Calculated properties

Cu<sub>3</sub>Mg<sub>2</sub>SbO<sub>6</sub> (R-3c)
functional: DD-RSH-CAM with spin-orbit coupling
calculated band gap: 3.5 eV

ordered In<sub>0.75</sub>Ga<sub>0.25</sub>P (I-42m)
functional: DFT-HSE06
calculated band gap: 1.6 eV
expt.: In0.75Ga0.25P (P63mc): band gap 1.6 eV (nanostructure, 10 K, photoluminescence assigned to band-to-band emission)